formula; symmetry; system; functional; remark; result; measured
bismuth-I; -; -; PET-MAD-S 1.6 (machine-learned potential); -; highest zone-centre vibration of the computed cell 109.0 cm⁻¹; -
ordered NbAs0.25P0.75; Cc, no. 9; ordering with Cc symmetry, 38% of pairs unlike; PBE; -; "density 6.834 g/cm³; mean distance to the nearest neighbour 2.540 Å; lattice constant a 9.552 Å; lattice constant b 9.552 Å; lattice constant c 6.221 Å; β of the conventional cell 112.5 °"; -
diopside (CaMgSi2O6); C2/c; -1.5% uniaxial strain along [010]; PET-OMat-S (machine-learned potential); -; "energy relative to the unstrained cell 1.075 meV/atom; uniaxial stress, positive in tension -1.961 GPa"; -
CuInSe2; P-4m2; at 2 GPa; PET-MAD-S 1.6 (machine-learned potential); -; volume 23.8 Å³ per atom; CuInSe2 (I-42d) at ambient pressure: volume = 24.30 Å³/atom (293 K, diffraction)
WMo3Se4Te4; Pm, no. 6; -; HSEsol; -; calculated band gap 1.09 eV; -
TaW; Cmmm, no. 65; (100) in-plane biaxial strain of -2.4%; PBEsol; -; "density of states within about 0.2 eV of the Fermi level 0.645 states/eV per atom; mean Fermi velocity 7.106 10⁵ m/s; energy relative to the unstrained cell 24.55 meV/atom; mean in-plane stress, positive in tension -10.47 GPa"; -
AsPN2Cl4; Cm; +4.5% uniaxial strain along [010], other dimensions held; PBE+D3(BJ); -; calculated smallest direct gap 2.993 eV; -
NiPtF6; R-3; -; HSEsol; -; largest spin moment on one atom 1.756 μB; -
PdCuIn; P3m1, no. 156; -; MACE-MPA-0 (machine-learned potential); -; volume 16.2 Å³ per atom; -
GeBiSbTe4; -; nanosheet; PBE; -; ionization energy 5.08 eV; -
AlCu; P63/mmc, no. 194; -; MACE-MPA-0 (machine-learned potential); without LO-TO splitting; highest zone-center phonon 267 cm⁻¹; -
CaBi3; Pm-3m; on the lattice of BaBi3; LDA; -; calculated band gap 0.00 eV; unstrained CaBi3 (Pm-3m): band gap = 0 eV (a metal, no gap)
CuAlTe2; P3m1; -; BLYP; -; volume 30.9 Å³ per atom; -
Ag2TaNbO6; Amm2, no. 38; -; LDA; -; electron effective mass 0.85 electron masses; -
AgBiAsI; Pmc21; -; PBEsol; -; density of states within about 0.4 eV of the Fermi level 0.345 states/eV per atom; -
TiTaSiGe; Pmmm, no. 47; (001) in-plane biaxial strain of +2%; rev-vdW-DF2; -; "density of states within about 0.2 eV of the Fermi level 0.484 states/eV per atom; energy relative to the unstrained cell 7.313 meV/atom; mean in-plane stress, positive in tension 3.497 GPa"; -
Ti2TaNi6Pt3; Pmm2, no. 25; -; PBE; -; density of states within about 0.4 eV of the Fermi level 0.565 states/eV per atom; -
BiSb3Se4Te2; -; nanosheet; HSE06@PBE; -; ionization energy 5.76 eV; -
TaMoN2; P-3m1; -; PET-OMat-S (machine-learned potential); -; "shear modulus (Hill average) 204.5 GPa; Young's modulus (Hill average) 511.2 GPa; elastic constant C11 521.5 GPa; elastic constant C12 213.0 GPa; elastic constant C13 227.5 GPa; elastic constant C33 720.7 GPa"; -
tausonite (STO); -; -; LDA; -; mean electronic relative permittivity 6.368; electronic permittivity = 6.1 (refractive index squared)
AgFeOS; R3m, no. 160; -; PBE; -; volume 13.5 Å³ per atom; -
Ta2Nb4C3; C2/m, no. 12; ordering with C2/m symmetry, 44% of pairs unlike; r2SCAN; -; volume 14.0 Å³ per atom; -
NaMnSi2O6 clinopyroxene; -; -; PBE+U; -; magnetic moment 0.40 μB per atom; -
NiFe; P2/m, no. 10; -; PBE; -; volume 11.4 Å³ per atom; NiFe (P4/mmm): volume = 11.49 Å³/atom (diffraction)
PtAl7; R-3m, no. 166; -; PBE; -; volume 16.3 Å³ per atom; -
PbVGe2; P3m1, no. 156; -; PBE; doubtful; "density 7.068 g/cm³; mean distance to the nearest neighbour 2.666 Å; lattice constant a 4.314 Å; lattice constant c 17.64 Å; mean distance from the V site to its 4 nearest neighbours 2.617 Å"; -
InGa4AlP6; Cm, no. 8; -; PBEsol; -; volume 21.0 Å³ per atom; -
L12 TiPd3; -; -; PET-OMAD-S (machine-learned potential); -; volume 14.5 Å³ per atom; volume = 13.94 Å³/atom (diffraction)
monoclinic HfO2; P21/c; -; r2SCAN; -; calculated smallest direct gap 4.666 eV; smallest direct gap = 5.61 eV (monoclinic, powder, 300 K, diffuse reflectance)
CuCo2O2S2; Imma, no. 74; -; vdW-DF-cx; doubtful: it includes the strain energy of another functional's geometry; formation energy -0.74 eV per atom; -
silver orthovanadate; P-1, no. 2; (001) in-plane biaxial strain of +1%; r2SCAN; -; volume 14.6 Å³ per atom; unstrained Ag3VO4 (C2/c): volume = 14.55 Å³/atom (153 K, diffraction)
Si2GeO6; C222, no. 21; -; PW91; -; calculated smallest direct gap 4.758 eV; -